Computed values

Crystal, Symmetry, observed, Method, Remark, ΔHf [eV per atom]
CsY2CuS4, Cmcm, -, PBE, doubtful: it includes the strain energy of another functional's geometry, -1.66
trigonal Cu₂GaAlO₄, P-3m1, -, LDA, -, -1.93
Pd4AuAgSn4, Pm, -, optB88-vdW, -, -0.31
orthorhombic perovskite KNbO₃, -, "formation enthalpy = -1336 kJ/mol (orthorhombic perovskite, powder, 298 K, oxide melt solution calorimetry with thermochemical cycle)", MACE-MPA-0+D3(BJ) (machine-learned potential), -, -2.66
orthorhombic Ag₃In₅, Amm2, -, PBE, doubtful: it includes the strain energy of another functional's geometry, 0.06
Sc2ZnSiO6, P21/c, -, SevenNet-0+D3(BJ) (machine-learned potential), -, -2.92
V4GaS8, F-43m, -, r2SCAN, doubtful: it includes the strain energy of another functional's geometry, -1.14
tetragonal Mg₂SnCdS₄, P4/mmm, -, PBEsol, -, -0.94
Ti2GeSi3, Amm2, -, PBE, -, -0.33
trigonal Hf₂ZrS₆, P-3m1, -, LDA, -, -1.82
In2Ga3AlSb6, Cm, -, PBE, -, -0.13
tetragonal KScNb₂O₆, P4/mmm, -, PBE, -, -2.49
hexagonal InSn, P6₃/mmc, -, PET-MAD-S 1.6 (machine-learned potential), -, 0.13
orthorhombic Au₂S₃, Fdd2, -, MACE-MPA-0 (machine-learned potential), -, 0.07
tetragonal Hf₂GeSiO₈, I-4, -, PBEsol, -, -2.96
NaCl-type GaN, -, GaN (P63mc): formation enthalpy = -37.7 kcal/mol (N2 equilibrium pressure), r2SCAN+D4, -, -0.27